Pd2Ti (space group I4/mmm) by DFT-r2SCAN → formation enthalpy -0.66 eV/atom
carbon (C) (space group Fd-3m), +1.6% uniaxial strain along [001] by DFT-PBE → elastic strain energy 4.652 meV atom⁻¹, stress along the uniaxial loading direction (positive for tension) 16.28 GPa
TaNbMo2 (space group Cmm2) by DFT-PBEsol → ρ(300 K) 6.7 uOhm cm
B3 aluminum monophosphide, +1.6% uniaxial strain along [001] by HSE06@PBE → theoretical minimum direct band gap 4.068 eV; vs measured: unstrained AlP (cubic, F-43m): smallest direct gap 3.6 eV (4.2 K, at Γ point)
TaAs (space group I41md) by PET-OMAD-S (machine-learned potential) → G_VRH 91.54 GPa, VRH Young's modulus 234.6 GPa, elastic tensor component C11 288.5 GPa, elastic tensor component C12 156.4 GPa, elastic tensor component C13 126.9 GPa, elastic tensor component C33 231.9 GPa
wurtzite zinc monosulfide (space group P63mc), +1% biaxial strain in the (0001) plane by DFT-PBEsol → volume 19.5 A^3/atom; vs measured: unstrained ZnS (P63mc): volume 19.81 Å³/atom (diffraction)
caesium auride (CsAu) (space group Pm-3m), +0.8% biaxial strain in the (110) plane by AM05 → theoretical minimum direct band gap 1.508 eV
hcp Y (space group P63/mmc) by DFT-PBE → in-plane ρλ product 14.91 10⁻¹⁶ Ω m², ρλ product along [001] 6.390 10⁻¹⁶ Ω m²
ScAl2N3 (space group P3m1), on the lattice of GaAl2N3 by DFT-PBEsol → direction-averaged hole mass mh (harmonic mean) 1.584 m₀
Hf4SiGe3S4 (space group I-42m) by PET-OMAD-S (machine-learned potential) → G_VRH 76.42 GPa, VRH Young's modulus 192.2 GPa, highest zone-center phonon frequency of the computed cell 329.9 1/cm, ΔE_mix vs. P4/nmm HfSiS and P4/nmm HfGeS 3.247 meV atom⁻¹, Poisson's ratio (Hill) 0.257, isotropic aggregate VP 5.097 km s⁻¹
hcp Zn (space group P63/mmc), +3.6% uniaxial strain along [11-20] by rev-vdW-DF2 (remark: doubtful) → elastic strain energy 3.922 meV atom⁻¹
beta-Cu2BaS2, +3% biaxial strain in the (001) plane, other dimensions held by PBE+D4 → theoretical minimum direct band gap 0.313 eV; vs measured: unstrained Cu2BaS2 (α, Pnma): band gap 2.3 eV
VTaC2 (space group P-6m2) by DFT-PBE → formation enthalpy -0.38 eV/atom
GaCaSiH (space group P3m1), -3% biaxial strain in the (0001) plane by MACE-MPA-0 (machine-learned potential) (remark: without LO-TO splitting) → highest phonon wavenumber at q = 0 (without LO–TO splitting) 1168 1/cm
rock-salt CsF (space group Fm-3m) by DFT-PBEsol → theoretical minimum direct band gap 5.638 eV
ZnCSe3 (space group R-3c) by DFT-PBEsol → volume 19.8 A^3/atom
gamma-magnesium silver antimonide, at 3 GPa by DFT-r2SCAN → electronic density of states near the Fermi level (within about 0.2 eV) 0.106 states/eV per atom
NbMo3 (space group Cmmm) by DFT-PBEsol → volume 15.8 A^3/atom
Al2GaN3 (space group P3m1), -1% biaxial strain in the (0001) plane by PET-OMAD-S+D3(BJ) (machine-learned potential) → volume 10.4 A^3/atom
AgScO2 (space group P63/mmc) by PET-OMAD-S (machine-learned potential) → G_VRH 26.57 GPa, VRH Young's modulus 74.75 GPa, elastic tensor component C11 201.6 GPa, elastic tensor component C12 72.92 GPa, elastic tensor component C13 86.59 GPa, elastic tensor component C33 348.1 GPa
Cu3Au-type Ir3Ti by DFT (LDA) → electronic density of states near the Fermi level (within about 0.2 eV) 0.664 states/eV per atom, mean carrier speed at the Fermi energy 5.046 10⁵ m/s, G_VRH 194.9 GPa, VRH Young's modulus 492.2 GPa, elastic tensor component C11 510.8 GPa, elastic tensor component C12 263.4 GPa
Ti2CuAl (space group P4/mmm) by DFT-r2SCAN (remark: doubtful) → mean carrier speed at the Fermi energy 2.577 10⁵ m/s
B1 muriate of potash by DFT-PBEsol → Poisson's ratio (Hill) 0.272, isotropic aggregate VP 3.970 km s⁻¹, shear sound speed (polycrystalline) 2.220 km s⁻¹, elastic Debye temperature θD 235.6 K; vs measured: Poisson's ratio 0.29 (rocksalt), longitudinal speed of sound 4.09 km/s, transverse speed of sound 2.18 km/s (sylvite, isotropic polycrystal average), Debye temperature 230 K (sylvite)
Nb2CSi (space group P-6m2) by DFT-r2SCAN → elastic tensor component C13 116.3 GPa, elastic tensor component C33 446.1 GPa, elastic tensor component C44 131.6 GPa, orientationally averaged unscreened plasma frequency 3.061 eV, Drude ħω_p (ab-plane component) 3.402 eV, unscreened plasma frequency along c 2.227 eV